Simulation summary

HSEsol predicts that BaSrTi2O6 in P4mm has a computed minimum direct energy gap of 3.589 eV. In the lab, BaSrTi2O6 (alloy, Pm-3m) shows a smallest direct gap of 3.96 eV (film, optical transmittance). PBE+D3(BJ) predicts that Ga2AlB3N6 in P-6 has a computed minimum direct energy gap of 2.627 eV. HSE06 gives Pb2LaTaO6 in Pmm2 a computed minimum direct energy gap of 3.042 eV. PBEsol predicts that Al2Ga2PSb3 in Amm2 (at p = 0.5 GPa) has a computed minimum direct energy gap of 0.165 eV. HSE06@PBE predicts that moganite (SiO2) (-1% strain applied along the [001] axis) has a computed minimum direct energy gap of 7.996 eV. Measurements on unstrained SiO2 (P42/mnm) find an optical gap of 8.75 eV (single crystal, 290 K, optical absorption threshold). PBE predicts that elpasolite Cs2LiLaCl6 in Fm-3m (at p = 2 GPa) has a computed minimum direct energy gap of 4.882 eV. PBE0 predicts that CdTiO3 in R3c has a computed minimum direct energy gap of 4.865 eV. When CdTiO3 (Pnma) is measured, the band gap is 2.8 eV (powder, diffuse reflectance). HSE06@PBE gives ordered Mg0.625Cd0.375Se in P222 (fixed Mg5Cd3S8 cell) a computed minimum direct energy gap of 3.191 eV. PBEsol predicts that TiGeO4 in Cmmm (fixed SnGeO4 cell) has a computed minimum direct energy gap of 0.883 eV. HSE06 gives HfZrSi2O8 in C222 (fixed HfZrTi2O8 cell) a computed minimum direct energy gap of 5.019 eV. GW (G₀W₀@PBE) gives rock-salt RbCl a computed minimum direct energy gap of 7.862 eV. Experimentally, it has a band gap of 8.29 eV. PBE0@PBE predicts that Li6MgCl8 in Fm-3m has a computed minimum direct energy gap of 8.563 eV. r2SCAN0 predicts that α-Si3N4 in P31c has a computed minimum direct energy gap of 7.325 eV. Experiment gives it an optical gap of 5.6 eV (powder, diffuse reflectance edge). PBE0 predicts that Ga7PAs6 in R3 (fixed In7PAs6 cell) (remark: doubtful: the run may have ended in a false, metastable or unconverged electronic or spin state) has a computed minimum direct energy gap of 0.675 eV. HSE06@PBE gives In2GaAlO6 in R3 (+1% strain applied along the [0001] axis) a computed minimum direct energy gap of 3.813 eV. optB88-vdW gives CdTeMoO6 in P-421m ((001)-plane biaxial strain: +1%) a computed minimum direct energy gap of 3.239 eV. As measured, unstrained CdTeMoO6 (tetragonal, P-421m) has a band gap of 3.59 eV.